Calculated properties

At the HSEsol level, MgZnS2 (space group P3m1) shows a computed band gap of 3.59 eV.

Experiment gives C2H6Br2SSe (P21/c) at ambient pressure a volume of 14.88 Å³/atom (100 K, diffraction). At the HSE06+D3(BJ) level, monoclinic C$_{2}$H$_{6}$Br$_{2}$SSe (space group P2$_{1}$/c) (at 1.5 GPa) shows a volume of 13.4 Å³ per atom.

Experimentally, UAsS (P4/nmm) has a volume of 20.41 Å³/atom (diffraction). According to r2SCAN meta-GGA, tetragonal UAsS (space group I4/mmm) has a volume of 21.4 Å³ per atom.

At the HSE06 hybrid DFT level, V2Re7 (space group P-3m1) (-0.8% biaxial strain in the (0001) plane) shows a volume of 14.1 Å³ per atom.

According to DFT-LDA, trigonal Hf$_{4}$Se$_{7}$Te (space group P3m1) has a volume of 23.8 Å³ per atom.

At the HSE06 hybrid DFT level, SrScS2 (space group Imma) (P-1 order) shows a density of states within about 0.4 eV of the Fermi level of 0.331 states/eV per atom.

At the r2SCAN meta-GGA level, orthorhombic Gd$_{9}$ZnGa$_{2}$ (space group Cmmm) shows a magnetic moment of 6.04 μB per atom.

According to PBEsol+DMFT, trigonal MoZrSeTe$_{3}$ (space group P3m1) (+2.25% shear strain between [11-20] and [0001]) has a largest lasting moment of a d shell in the paramagnet of 0.071 μB, a largest instantaneous moment of a d shell of 1.811 μB and a mass enhancement of the quasiparticles of 1.023.

According to DFT-LDA, Al3B2As5 (space group I-4m2) has a computed smallest direct gap of 0.607 eV.

According to r2SCAN meta-GGA, RbTlP (space group C2/m) has a bulk modulus of 26 GPa.

At the PET-OMAD-S (machine-learned potential) level, rhombohedral Mo$_{2}$InC (space group R3m) shows an elastic constant C44 of 79.55 GPa, a Poisson's ratio (Hill average) of 0.294, a longitudinal speed of sound in a polycrystal of 5.432 km/s, a transverse speed of sound in a polycrystal of 2.932 km/s and an elastic Debye temperature of 400.8 K.

At the rVV10 level, triclinic C$_{10}$H$_{22}$ (space group P-1) (at 1.5 GPa) shows an electron effective mass of 0.79 electron masses.